Within r2SCAN+rVV10, GeHgSeTe (P-6m2) is found to have a density of 5.823 g/cm³, a mean distance to the nearest neighbour of 2.741 Å, a lattice constant a of 4.666 Å, a lattice constant c of 14.52 Å and a mean distance from the Ge site to its 4 nearest neighbours of 2.801 Å.

CuGaPdTi (#216) was studied in GGA-PBEsol, where its density of states within about 0.2 eV of the Fermi level equals 0.458 states/eV per atom, its mean Fermi velocity equals 3.347 10⁵ m/s, its shear modulus (Hill average) equals 30.29 GPa, its Young's modulus (Hill average) equals 85.60 GPa, its elastic constant C11 equals 168.6 GPa and its elastic constant C12 equals 162.5 GPa.

Within GFN1-xTB (tight binding), Al2Ga4P5Sb (#156) is found to have a bulk modulus of 70 GPa.

Bi3Cd2CsMg2 (#99) was studied in PET-OMat-S (machine-learned potential), where its shear modulus (Hill average) equals 6.37 GPa, its Young's modulus (Hill average) equals 16.92 GPa, its elastic constant C11 equals 35.12 GPa, its elastic constant C12 equals 12.97 GPa, its elastic constant C13 equals 10.81 GPa and its elastic constant C33 equals 18.20 GPa.

Within r2SCAN+D3(BJ), ordered Mg0.8Zn0.2S (#87) (remark: without LO-TO splitting) is found to have a top optical phonon of 310 cm⁻¹.

Within HSE, Cd3Mg2S4Te (#160) (at the lattice parameters of Mg2Zn3S4Te) is found to have a computed smallest direct gap of 1.425 eV.

BaIn2 (#74) was studied in HSE03 (remark: doubtful: the average over energy may be far from the value at the Fermi level itself, and can even change the other way), where its density of states within about 0.4 eV of the Fermi level equals 0.253 states/eV per atom.

CoNi4Pt3 (#123) was studied in EAM (force field) (remark: without LO-TO splitting), where its top optical phonon equals 288 cm⁻¹.

Co2SrZr (#123) was studied in HSE (remark: doubtful), where its bulk modulus equals 55 GPa.

FeNi2Te4 (C2/m) (+2% biaxial strain in the (001) plane) was studied in r2SCAN+rVV10, where its computed band gap equals 0.00 eV.

Within SevenNet-l3i5 (machine-learned potential), Au2CuIn6Pd3 (#148) is found to have a volume of 21.5 Å³ per atom.

Within GGA-PBEsol, rubidium tribromide (#2) (at the lattice parameters of KBr3) is found to have a computed smallest direct gap of 1.694 eV.

Within HSE, Mo6Ta2W (#162) is found to have a volume of 15.9 Å³ per atom.

Within HSE06+D3(BJ), S4Se2Sn3 (#156) (remark: doubtful: it includes the strain energy of another functional's geometry) is found to have an energy of formation of -0.53 eV per atom.

Within r²SCAN, NbZrCN (R3m) (remark: without LO-TO splitting) is found to have a top optical phonon of 620 cm⁻¹.

hexagonal tungsten disilicide (uniaxial strain ε = +0.5% along [1-100]) was studied in MACE-MPA-0 (machine-learned potential) (remark: without LO-TO splitting), where its top optical phonon equals 431 cm⁻¹. When WSi2 (I4/mmm) is measured, the highest zone-centre phonon is 450 cm⁻¹ (film, Raman scattering).

Within MACE-MPA-0+D3(BJ) (machine-learned potential), CdI2-type hafnium diselenide ([1-100], [0001] shear strain component = +1.5%) (remark: without LO-TO splitting) is found to have a top optical phonon of 212 cm⁻¹.

ordered Mg0.5Cd0.5S (#8) was studied in GGA-PBEsol, where its volume equals 23.6 Å³ per atom.

NiRu (P4/mmm) (on the lattice of NiPt) was studied in r²SCAN, where its lowest optical phonon at the zone centre (negative if imaginary) equals 154.8 cm⁻¹.

Within GGA-PBEsol, Sr2MgAg (P4mm) is found to have a bulk modulus of 24 GPa.

Within PET-OMat-S (machine-learned potential), ordered Ga0.6In0.4Bi (#119) (under biaxial strain of +0.8% in the (100) plane) (remark: without LO-TO splitting) is found to have a top optical phonon of 168 cm⁻¹.

CoNiS2 (#115) (uniaxial strain ε = +1.5% along [100]) was studied in HSE (remark: doubtful: the cells may be in different spin or electronic states, so their differences needn't come from the stated change), where its largest spin moment on one atom equals 2.416 μB.

Within GGA-PBEsol, AlF6NaRb2 (#164) is found to have a lowest optical phonon at the zone centre (negative if imaginary) of 44.00 cm⁻¹, a mean electronic relative permittivity of 1.886, a long-wavelength refractive index (mean over directions) of 1.373 and a birefringence (extraordinary less ordinary index) of -0.030.

Within r²SCAN, GeMo (#198) (remark: doubtful) is found to have a resistivity at 300 K of 106.2 μΩ cm.